Task: estimate the PW91 result for 15R-SiC.
Answer: density of states within about 0.2 eV of the Fermi level 0.147 states/eV per atom

Q: What does SevenNet-0 (machine-learned potential) give for SbNbTe4 (Cmmm) (remark: doubtful: it relaxed to a cell whose proportions differ from the given one's by over 8%)?
A: The lowest optical phonon at the zone centre (negative if imaginary) is -49.51 cm⁻¹.

Q: What does GGA-PBE give for NiPtGeSi (P4mm, #99)?
A: The lattice constant a is 3.370 Å, the lattice constant c is 5.000 Å, the density is 10.37 g/cm³, the mean distance to the nearest neighbour is 2.462 Å, the shortest distance from Ge to its first shell of neighbours is 2.487 Å and the longest distance from Ge to its first shell of neighbours is 2.514 Å.

Q: What does HSE06@PBE give for KH (Fm-3m)?
A: The theoretical band gap is 4.51 eV.

Task: estimate the HSE06@PBE result for Ag₃AsO₃ (R3c, #161).
Answer: theoretical band gap 3.01 eV

Task: estimate the PBE+D3(BJ) result for InGaSe2 (P-6m2).
Answer: elastic constant C33 36.71 GPa and elastic constant C44 10.96 GPa

Q: What does r²SCAN give for ZnPb3 (I4/mmm)?
A: The density of states within about 0.2 eV of the Fermi level is 0.519 states/eV per atom, the mean Fermi velocity is 9.839 10⁵ m/s and the energy relative to the Fm-3m structure is -1.92 meV/atom.

Q: What does GGA-PBEsol give for a sheet of ZrTiPTe₂ (+1.2% uniaxial strain in its plane, at right angles to a shortest lattice vector)?
A: The density of states within about 0.2 eV of the Fermi level is 0.459 states/eV per atom, the energy relative to the unstrained cell is 0.900 meV/atom and the uniaxial stress, positive in tension is 1.326 N/m.

Task: estimate the GGA-PBEsol result for Cd₆S₃SeTe₂ (P3m1, #156) (+2% biaxial strain in the (11-20) plane).
Answer: energy relative to the unstrained cell 4.817 meV/atom and mean in-plane stress, positive in tension 1.453 GPa

Task: estimate the PBE0 result for In2AlP2As (Cm) (+2% uniaxial strain along [010]).
Answer: theoretical smallest direct gap 2.445 eV

Q: What does r²SCAN give for BiPb₂ScO₆ (Pmm2, #25)?
A: The volume is 14.6 Å³ per atom.

Q: What does GGA-PBE give for W4BSe (I-4m2)?
A: The density is 14.90 g/cm³, the mean distance to the nearest neighbour is 2.315 Å, the lattice constant a is 4.774 Å, the lattice constant c is 8.070 Å and the mean distance from the Se site to its 6 nearest neighbours is 2.412 Å.

Task: estimate the GGA-PBE result for ZnMg₂O₃ (P3̄m1, #164) (+0.8% uniaxial strain along [1-100]).
Answer: volume 9.8 Å³ per atom

Task: estimate the r²SCAN result for ordered BaZr₀.₅Ti₀.₅O₃ (P4mm, #99).
Answer: theoretical smallest direct gap 2.929 eV

Task: estimate the SevenNet-0 (machine-learned potential) result for SnTiBa₂O₆ (P4/mmm, #123).
Answer: volume 13.9 Å³ per atom

Q: What does GGA-PBEsol give for ordered PtPdGe₀.₅Si₁.₅ (Pm, #6)?
A: The mean distance from the Pd site to its 10 nearest neighbours is 2.682 Å.

Task: estimate the GLLB-SC result for Ge₃HfO₈ (Immm, #71) (+1.5% uniaxial strain along [010], other dimensions held).
Answer: theoretical band gap 3.38 eV

Task: estimate the GGA-PBEsol result for a sheet of NiCoO₄ (+1% uniaxial strain along a shortest lattice vector).
Answer: transverse strain in the plane -0.277 %

Q: What does optB88-vdW give for TaSiC₂ (R3m, #160)?
A: The density of states within about 0.2 eV of the Fermi level is 0.388 states/eV per atom and the mean Fermi velocity is 3.634 10⁵ m/s.

Task: estimate the GGA-PBE result for TlCl (Fm3̄m, #225) (+1.5% shear strain between [110] and [001]).
Answer: mean electronic relative permittivity 4.082
Experimentally, unstrained TlCl (CsCl type, Pm-3m) has an electronic permittivity of 5.1 (infrared reflectivity oscillator fit).

Task: estimate the PET-OMat-S+D3(BJ) (machine-learned potential) result for BiTaC2 (R3m) (remark: doubtful: the cell is unstable against strain in DFT).
Answer: elastic constant C11 189.0 GPa, elastic constant C12 89.71 GPa, elastic constant C13 30.70 GPa, elastic constant C33 61.64 GPa and elastic constant C44 -13.11 GPa

Task: estimate the rev-vdW-DF2 result for BiAlSr₂O₆ (Fm3̄m, #225).
Answer: theoretical band gap 0.00 eV

Task: estimate the PET-MAD-S 1.6 (machine-learned potential) result for TaZr₂ (P3m1, #156).
Answer: formation energy 0.14 eV per atom

Q: What does r²SCAN give for γ′-Ni3Al (Pm-3m) (at 16 GPa)?
A: The density of states within about 0.2 eV of the Fermi level is 0.549 states/eV per atom, the mean Fermi velocity is 3.340 10⁵ m/s, the spin polarisation near the Fermi level is -61.58 % and the largest spin moment on one atom is 0.313 μB.
In the lab, Ni3Al (cubic Cu3Au type (L1_2), Pm-3m) at ambient pressure shows an ordered moment of 0.075 μB (for Ni, magnetisation).

Q: What does GW (G0W0 from PBE) give for hexagonal BN?
A: The theoretical smallest direct gap is 5.146 eV.
In the lab, BN (hexagonal (h-BN), P63/mmc) shows a smallest direct gap of 6.4 eV (film, 300 K, photocurrent spectroscopy).

Q: What does GW (G0W0 from PBE) give for wurtzite ZnO (P63mc)?
A: The theoretical smallest direct gap is 2.044 eV.
Experimentally, ZnO (P63mc) has a band gap of 3.37 eV (300 K).

Q: What does GGA-PBE give for ordered Zr₀.₅Ti₀.₅H (Pm, #6) (-1.5% biaxial strain in the (001) plane)?
A: The lattice constant a is 5.636 Å, the lattice constant b is 3.077 Å, the lattice constant c is 7.924 Å, the density is 5.136 g/cm³, the mean distance to the nearest neighbour is 1.915 Å and the shortest distance from Zr to its first shell of neighbours is 2.001 Å.

Task: estimate the MACE-MPA-0 (machine-learned potential) result for Li3Ga (Fm-3m) (remark: without LO-TO splitting).
Answer: highest zone-center phonon frequency 364 cm⁻¹

Task: estimate the LDA result for Fe₃Si (Fm3̄m, #225).
Answer: net magnetic moment 1.22 μB per atom
Measurements on it find a saturation moment per atom of 1.2 μB (saturation magnetization).

Q: What does MACE-MPA-0 (machine-learned potential) give for ordered InP₀.₅Sb₀.₅ (P4̄m2, #115)?
A: The lowest optical phonon at the zone centre (negative if imaginary) is 53.67 cm⁻¹.

Task: estimate the r²SCAN result for CoGe (Pm3̄m, #221).
Answer: density of states within about 0.2 eV of the Fermi level 0.247 states/eV per atom, mean Fermi velocity 8.263 10⁵ m/s, spin polarisation near the Fermi level 29.73 % and largest spin moment on one atom 0.976 μB

Task: estimate the LDA result for NbRu2Al (P4/mmm).
Answer: bulk modulus 252 GPa